Calculated properties

With v2-sregTM, we obtain for ScTiAu$_{2}$ (space group P4/mmm, no. 123) a net moment of 0.33 μB per atom.

Calculations on Sr$_{8}$CoIrAu$_{2}$ (space group I4/mmm, no. 139) with DFT-LDA yield a net moment of 0.00 μB per atom.

Calculations on Ni2AuCu (space group P4/mmm) with DFT-LDA yield a net moment of 0.17 μB per atom.

With r2SCAN meta-GGA, we obtain for Y2Co2RhSn (space group C2/m) (remark: doubtful: it relaxed to a cell whose proportions differ from the given one's by over 8%) a net moment of 0.45 μB per atom.

With r2SCAN meta-GGA, we obtain for Fe$_{2}$PdPtNi$_{4}$B$_{4}$ (space group Amm2, no. 38) a net moment of 0.47 μB per atom.

With HSE12s, we obtain for RbFeSe$_{2}$ (space group C2/c, no. 15) ((010) plane strained biaxially by +1.6%) a net moment of 0.00 μB per atom.

Calculations on YCrF6 (space group R-3) (on the lattice of BiCrF6) with DFT (PBEsol) yield a net moment of 0.38 μB per atom.

With r2SCAN meta-GGA, we obtain for Mn$_{2}$BiS (space group C2/m, no. 12) a net moment of 2.23 μB per atom.

With PBEsol+SOC, we obtain for FeCo$_{4}$Pd (space group P3m1, no. 156) a net moment of 1.56 μB per atom.

Calculations on Gd3ScO (space group Pm-3m) (at 6 GPa) with HSE06 hybrid DFT (remark: not the ground state) yield a net moment of 4.75 μB per atom.

With DFT (PBEsol), we obtain for L21 MnNi$_{2}$Ga a net moment of 0.99 μB per atom. In experiments on it, the saturation moment per atom is 1.05 μB.

Calculations on Ag$_{2}$CuRu (space group I$\bar{4}$m2, no. 119) with HSE06 hybrid DFT yield a net moment of 0.53 μB per atom.

With HSE12s, we obtain for ScMnCo$_{4}$ (space group F$\bar{4}$3m, no. 216) a net moment of 1.98 μB per atom.

Calculations on Nd$_{2}$Ir$_{3}$Pt (space group R$\bar{3}$m, no. 166) with PBEsol+SOC yield a net moment of 1.04 μB per atom.

Calculations on Mo$_{2}$Mn$_{3}$Si (space group R$\bar{3}$m, no. 166) with r2SCAN+rVV10 yield a net moment of 0.84 μB per atom.

Calculations on neodymium oxyfluoride (space group P4/nmm, no. 129) with HISS yield a net moment of 1.00 μB per atom.

Calculations on Fe$_{3}$CoMn$_{2}$ (space group P4/mmm, no. 123) with DFT-LDA yield a net moment of 0.00 μB per atom.

Calculations on NiCoS2 (space group P-4m2) (+1.5% uniaxial strain along [100], other dimensions held) with optB88-vdW yield a net moment of 0.00 μB per atom.

Calculations on ZrCo2P2 (space group I4/mmm) with HSE12 yield a net moment of 0.34 μB per atom.

Calculations on manganese diantimonide (space group I4/mcm, no. 140) with HSE06 hybrid DFT yield a net moment of 1.27 μB per atom.

Calculations on CoCu$_{5}$ (space group P4/mmm, no. 123) (same cell size and shape as CoPt$_{5}$) with vdW-DF-C09 yield a net moment of 0.30 μB per atom.

With AM05, we obtain for manganese(II) sulfide (space group I$\bar{4}$m2, no. 119) a net moment of 0.00 μB per atom.

With optB86b-vdW, we obtain for NbWTiO$_{9}$ (space group P3m1, no. 156) (same cell size and shape as NbWIrO$_{9}$) a net moment of 0.00 μB per atom.

With HSE06 hybrid DFT, we obtain for AgCr2BiBr8 (space group I422) (remark: not the ground state) a net moment of 0.67 μB per atom.

With DFT (PBEsol), we obtain for Cu$_{2}$MnSnSSe$_{3}$ (space group Cm, no. 8) a net moment of 0.59 μB per atom.

With LDA+SOC, we obtain for MnGaGe (space group P4/nmm, no. 129) (-2.4% strain along the [100] axis, no transverse cell relaxation) a net moment of 0.65 μB per atom. Measurements on unstrained MnGaGe (P4/nmm) find a net moment of 0.553 μB/atom (at 4.2 K, from the saturation magnetisation).

Calculations on CaMnBrCl$_{5}$ (space group P1, no. 1) with rVV10 yield a net moment of 0.38 μB per atom.

Calculations on Ba$_{3}$Cr$_{2}$S$_{6}$ (space group I4/mmm, no. 139) with PBEsol+SOC yield a net moment of 0.55 μB per atom.

Calculations on MnCu$_{2}$Ga (space group P4/mmm, no. 123) with BLYP (remark: not the ground state) yield a net moment of 0.65 μB per atom.

With HISS, we obtain for AlB2-type chromium diboride (applied [1$\bar{1}$00]–[11$\bar{2}$0] shear of +0.75%) a net moment of 0.79 μB per atom.

Calculations on WMoNiAl (space group F$\bar{4}$3m, no. 216) (same cell size and shape as TaMoNiAl) with r2SCAN meta-GGA yield a net moment of 0.25 μB per atom.

Calculations on Cs$_{2}$KMoBr$_{6}$ (space group Fm$\bar{3}$m, no. 225) with OFR2 yield a net moment of 0.30 μB per atom.